Task: estimate the PBE result for Li6ZnCl8 [Fm-3m] (on the lattice of Li6CdCl8).
Answer: mean distance to the nearest neighbour 2.557 Å and mean distance from the Zn site to its 6 nearest neighbours 2.492 Å

Q: What does MACE-MPA-0 (machine-learned potential) give for Mg2NbGeO6 [R3]?
A: The elastic constant C44 is 64.65 GPa, the Poisson's ratio (Hill average) is 0.288, the longitudinal speed of sound in a polycrystal is 6.849 km/s, the transverse speed of sound in a polycrystal is 3.737 km/s and the elastic Debye temperature is 560.8 K.

Task: estimate the PBE result for the cesium bismuth tantalum chloride Cs4BiTaCl12 [R-3m] (+0.5% biaxial strain in the (0001) plane).
Answer: lattice constant a 7.811 Å, density 3.305 g/cm³, mean distance to the nearest neighbour 2.771 Å, shortest distance from Ta to its first shell of neighbours 2.375 Å, longest distance from Ta to its first shell of neighbours 2.375 Å and strain normal to the (0001) plane -0.403 %

In experiments on unstrained SrTiO3 (Pm-3m), the band gap is 3.2 eV (powder, photoelectrochemical photocurrent spectrum).
Task: estimate the GW (G0W0 from LDA) result for cubic STO [Pm-3m] (-2% biaxial strain in the (001) plane).
Answer: theoretical band gap 3.5 eV